| crystal | space group | case | theory | remark | atomic volume [Å³/atom] | expt. |
|---|---|---|---|---|---|---|
| H4 Hf2 S1 Se1 | P4/mmm, #123 | - | DFT (PBE) | - | 19.4 | - |
| HgCdSSe | Pmm2 | - | DFT (PBE) | - | 28.4 | - |
| PbMgS2 | P3m1 | - | PET-OMat-S (machine-learned potential) | - | 28.9 | - |
| In2AlAs3 | C222 | - | PET-OMAD-S+D3(BJ) (machine-learned potential) | - | 25.5 | - |
| ordered Sn0.5Ge0.5 | P-6m2, #187 | - | GFN1-xTB (tight binding) | - | 28.3 | - |
| CuGaAl | F-43m | - | DFT (PBE) | - | 16.3 | - |
| Laves phase KBi2 | - | under biaxial strain of +1.2% in the (001) plane | DFT (PBEsol) | doubtful: the k-mesh, or the interpolation on it, may be too coarse | 35.2 | - |
| AgInW2O8 (silver indium tungsten oxide) | P2, #3 | - | PET-OMAD-S+D3(BJ) (machine-learned potential) | - | 12.1 | AgInW2O8 (P2/c): volume 12.95 Å³/atom (diffraction) |
| Sr-Ag-Zr-Sn compound SrAg2ZrSn2 | R3m, #160 | under biaxial strain of -1.6% in the (0001) plane | AM05 | - | 24.9 | - |
| NbV3C4 (niobium vanadium carbide) | Pm-3m, #221 | - | DFT (r2SCAN) | - | 9.6 | - |
| Ru-Ni compound Ru5Ni | P-6m2, #187 | - | DFT (PBE) | - | 13.3 | - |
| Bi-Pd compound Bi2Pd | I4/mmm, #139 | under biaxial strain of +2.4% in the (001) plane | DFT (LDA) | - | 24.3 | unstrained Bi2Pd (I4/mmm): volume 24.46 Å³/atom (diffraction) |